We ran DFT-PBEsol on TiNbC2 [Pmm2] and found that its enthalpy of formation is -0.18 eV atom⁻¹.
We ran hybrid DFT (HSE06) on NiNbGe [P-62m, #189] (remark: doubtful: it includes the strain energy of another functional's geometry) and found that its enthalpy of formation is -0.51 eV atom⁻¹.
When MgCuAl [Imma] is calculated with r2SCAN-L, the enthalpy of formation is -0.20 eV atom⁻¹.
We ran DFT-PBEsol on Ga$_4$Se$_3$S$_5$ [P1, #1] ((001) biaxial strain, ε = +2.4%) (remark: doubtful) and found that its static dielectric constant ε$_0$ is 12.7.
When GaTi$_4$GeN$_2$ [P-6m2, #187] is calculated with DFT-PBEsol, the lowest Γ-point phonon frequency excluding acoustic modes (imaginary reported as negative) is 95.97 cm^-1, the basal-plane resistivity due to electron-phonon scattering at 300 K is 17.73 μΩ·cm, the c-axis electron-phonon resistivity at 300 K is 40.84 μΩ·cm, the electron-phonon coupling constant λ is 0.307 and the electronic mean free path ℓ at 300 K is 6.914 nm.
When chalcostibite CuSbS$_2$ (uniaxial ε_[010] = -2.4%, ε$_⊥$ = 0) is calculated with hybrid DFT (HSE06), the calculated minimum direct energy gap is 1.924 eV, the elastic strain energy is 4.035 meV/atom and the uniaxial stress (tension positive) is -2.643 GPa. Experiment gives unstrained CuSbS2 (Pnma) a smallest direct gap of 1.6 eV (300 K, optical absorption).
We ran DFT (r2SCAN) on Al$_7$Ti [Fm-3m, #225] and found that its electron-phonon coupling constant λ is 0.618 and its electronic mean free path ℓ at 300 K is 5.711 nm.
When Cu$_3$HgS$_3$Te [R3m, #160] is calculated with DFT (r2SCAN), the near-Fermi-level density of states (DOS, window half-width ≈ 0.2 eV) is 0.755 states/eV per atom.
When Ca$_2$SrAs$_2$ [P-3m1, #164] ((0001) biaxial strain, ε = -1.2%) is calculated with optB88-vdW, the volume is 30.2 Å³/atom.
When AuK$_3$C$_4$N$_4$ [R3c, #161] is calculated with r2SCAN0, the volume is 20.1 Å³/atom.
We ran AM05 on W$_4$TaN$_5$ [Amm2, #38] and found that its near-Fermi-level density of states (DOS, window half-width ≈ 0.2 eV) is 0.427 states/eV per atom.
When Na3MnH6 [R-3] is calculated with AM05, the net magnetic moment μ is 0.20 μB/atom.
We ran r2SCAN+SOC on Sn$_2$AgCuSc$_2$S$_6$ [Cm, #8] and found that its calculated minimum direct energy gap is 1.455 eV.
When GeSe [P2$_1$/m, #11] (lattice parameters set to SnSe values) is calculated with hybrid DFT (HSE06), the calculated VBM–CBM gap is 1.39 eV. In experiments on unstrained GeSe (orthorhombic), the band gap is 1.2 eV (approximate value).
We ran DFT-PBEsol on In$_2$Ni [Fm-3m, #225] (lattice parameters set to PdIn$_2$ values) and found that its lowest Γ-point phonon frequency excluding acoustic modes (imaginary reported as negative) is 113.7 cm^-1.
When AlNi$_6$Zr [P4/mmm, #123] (under 8 GPa) is calculated with DFT (r2SCAN) (remark: without LO-TO splitting), the maximum zone-center phonon frequency (no LO-TO splitting) is 363 cm^-1.
When CdMg$_3$Te$_4$ [P-43m, #215] is calculated with GLLB-SC, the calculated VBM–CBM gap is 3.21 eV. When CdMg3Te4 (alloy, F-43m) is measured, the band gap is 2.8 eV (film).
When ZrS$_2$ [P2$_1$/m, #11] is calculated with DFT-PBEsol, the calculated VBM–CBM gap is 0.77 eV. Measurements on ZrS2 (1T octahedral layered, P-3m1) find a band gap of 1.68 eV.
When ReTe$_2$ [P6$_3$/mmc, #194] is calculated with DFT (LDA), the calculated VBM–CBM gap is 0.00 eV.
We ran DFT (r2SCAN) on Al$_3$Cu [Pmmn, #59] and found that its mass per unit volume is 4.110 g/cm3, its average nearest-neighbor distance is 2.580 Å, its lattice parameter along the a axis is 2.781 Å, its unit-cell edge length b is 3.880 Å, its c-axis length is 10.82 Å and its ⟨d⟩ from the Cu site to its 12 NNs is 2.682 Å.
We ran DFT (r2SCAN) on SrBaI$_4$ [R-3m, #166] and found that its enthalpy of formation is -2.15 eV atom⁻¹.
When AgCo$_2$Y [P4/mmm, #123] is calculated with RPA@PBEsol (remark: doubtful: it includes the strain energy of another functional's geometry), the enthalpy of formation is 0.17 eV atom⁻¹.
When GeAs$_2$Te$_4$ [R-3m, #166] (uniaxial ε_[1-100] = -3.6%, ε$_⊥$ = 0) is calculated with r2SCAN+rVV10, the average nearest-neighbor distance is 2.823 Å, the shortest bond length from Te to its first coordination sphere is 2.776 Å and the maximum first-shell bond length around tellurium is 2.976 Å.
We ran DFT (r2SCAN) on Al3PAs2 [Imm2] (+1.5% biaxial strain in the (001) plane) and found that its calculated VBM–CBM gap is 1.66 eV.
We ran PET-OMAD-S (machine-learned potential) on LaCN$_2$F [Cmcm, #63] and found that its volume is 13.3 Å³/atom.
We ran hybrid DFT (HSE06) on Pd$_5$CaSi [P4/mmm, #123] (remark: doubtful: it includes the strain energy of another functional's geometry) and found that its enthalpy of formation is -0.78 eV atom⁻¹.
When GaNi$_2$La [R-3m, #166] is calculated with r2SCAN+SOC, the near-Fermi-level density of states (DOS, window half-width ≈ 0.2 eV) is 0.715 states/eV per atom.
We ran DFT-PBEsol on Li$_2$NaSb [Fm-3m, #225] and found that its volume is 19.4 Å³/atom.
We ran SCAN on NaNiCl3 [R-3] (remark: doubtful: it includes the strain energy of another functional's geometry) and found that its enthalpy of formation is -1.49 eV atom⁻¹.
We ran hybrid DFT (HSE06) on Ga4C3 [R-3m] and found that its enthalpy of formation is 0.47 eV atom⁻¹.
We ran LAK on Mg$_2$BN$_2$Br [C2/c, #15] and found that its volume is 15.6 Å³/atom.
When beta-Sn is calculated with optB88-vdW (remark: without LO-TO splitting), the maximum zone-center phonon frequency (no LO-TO splitting) is 119 cm^-1. In experiments on Sn (I41/amd), the highest zone-centre phonon is 132.5 cm⁻¹ (β-Sn, Γ5 mode, neutron scattering).